Simulation summary

ordered Sn0.125Si0.875C (P3m1, trigonal) was studied in MACE-MPA-0 (machine-learned potential), where its elastic modulus C44 equals 110.9 GPa.

Within HSE06@PBE, ordered In0.5Ga0.5S (P-3m1, trigonal) (+1.5% (0001) biaxial strain) is found to have a calculated bandgap of 1.47 eV.

Within PET-MAD-S 1.6+D3(BJ) (machine-learned potential), indium aluminum phosphide (In2AlP3) (P3m1, trigonal) is found to have a frequency of the lowest Γ-point optical mode (negative values denote imaginary frequencies) of 51.37 cm-1.

Within PBEsol, delafossite AgAlO2 (R-3m) (-3.6% uniaxial strain along [0001]) (remark: doubtful) is found to have an energy relative to the unstrained structure of 22.61 meV per atom.

Within PBEsol, zirconium titanium vanadium silicide (ZrTiV4Si12) (P2, monoclinic) (+2.25% shear, axes [100] and [010]) is found to have a calculated bandgap of 0.00 eV.

Na2S (P63/mmc) (at 8 GPa) was studied in HSE06@PBE, where its calculated smallest valence-to-conduction band gap at the same k-point equals 3.356 eV.

Within PBEsol, cubic antiperovskite Ca3SnO (+6.75% shear, axes [001] and [110]) (remark: without LO-TO splitting) is found to have a highest Γ-point phonon frequency of 303 cm-1.

Within PBE, 2H-Si0.5Ge0.5 is found to have a V/N of 21.9 Å³ per atom.

BaFe2P2I2 (Immm, orthorhombic) was studied in PBEsol, where its largest atomic spin magnetic moment equals 1.209 μ_B.

GaBNSb (R3m) was studied in SevenNet-0 (machine-learned potential), where its heat of formation equals 0.01 eV atom⁻¹.

AlB3P4 (Pmm2, orthorhombic) was studied in LDA, where its calculated smallest valence-to-conduction band gap at the same k-point equals 1.018 eV.

SnOS (P4/nmm, tetragonal) was studied in LDA+U, where its V/N equals 15.1 Å³ per atom.

indium scandium aluminum oxide (In2ScAlO4) (P-3m1, trigonal) was studied in revPBE (remark: doubtful), where its elastic modulus C44 equals 35.23 GPa, its Poisson's ratio ν_H in the Hill approximation equals 0.281, its longitudinal wave speed c_L in a polycrystal equals 5.939 km/s, its transverse sound velocity v_t of the polycrystalline aggregate equals 3.276 km/s and its Debye temperature derived from elastic moduli equals 453.3 K.

WMoS2Se2 (P-6m2, hexagonal) ((0001)-plane biaxial strain: +1%, cell clamped out of plane) was studied in PBE+D3(BJ), where its mean nearest-neighbor separation equals 2.474 Å, its shortest S–neighbor distance in the first coordination shell equals 2.428 Å and its longest center-to-vertex distance in the S coordination polyhedron equals 2.428 Å.

KYS2 (R-3m) was studied in PBE, where its V/N equals 26.2 Å³ per atom. As measured, it has a volume of 25.54 Å³/atom (293 K, diffraction).

Within GFN1-xTB (tight binding), WMo3S6Se2 (Cm) (at 1.5 GPa) (remark: doubtful: it relaxed to a cell whose proportions differ from the given one's by over 8%) is found to have a harmonic average of the effective mass of holes over crystal directions of 0.838 m0.

Within PBEsol, MgZnSi2O6 (Cm) (+1.5% biaxial strain in the (100) plane, other dimensions held) is found to have an energy relative to the unstrained structure of 5.593 meV per atom and a mean biaxial stress (tension positive) of 6.134 GPa.

BaSrHfZrO6 (P2/m, monoclinic) (under 8 GPa pressure) was studied in SCAN, where its V/N equals 13.6 Å³ per atom.

BaCaSn2O6 (Amm2) was studied in SevenNet-l3i5 (machine-learned potential), where its frequency of the lowest Γ-point optical mode (negative values denote imaginary frequencies) equals -93.56 cm-1.

Within PBE, Sc2O2Te (I4/mmm, tetragonal) is found to have a frequency of the lowest Γ-point optical mode (negative values denote imaginary frequencies) of 49.72 cm-1.

tantalum vanadium oxide (TaVO5) (I4mm, tetragonal) was studied in LDA+U, where its V/N equals 16.6 Å³ per atom. Experiment gives TaVO5 (Pnma) a volume of 16.19 Å³/atom (diffraction).

strontium zirconium tin oxide (Sr3ZrSn2O9) (P-3m1, trigonal) was studied in LAK, where its calculated bandgap equals 3.89 eV.

Within PBE+U, calcium vanadium silver oxide (Ca2V3Ag2O10) (I4/mmm, tetragonal) is found to have a lattice parameter a of 3.799 Å and a c-axis lattice parameter of 27.83 Å.

ordered AlTe0.5Se0.5 (R3m, rhombohedral) was studied in PET-OMAD-S+D3(BJ) (machine-learned potential), where its frequency of the lowest Γ-point optical mode (negative values denote imaginary frequencies) equals 35.66 cm-1.